{"formula": "B2 Fe1", "sg": "Pmmn, No. 59", "xc": "GGA-PBEsol", "volume [Å³/atom]": 7, "experiment": "B2 Fe1 (P6/mmm): volume 8.12 Å³/atom (diffraction)"}
{"formula": "AgSeO3", "sg": "P21/m", "case": "+1.5% biaxial strain in the (001) plane", "xc": "GGA-PBEsol", "volume [Å³/atom]": 12}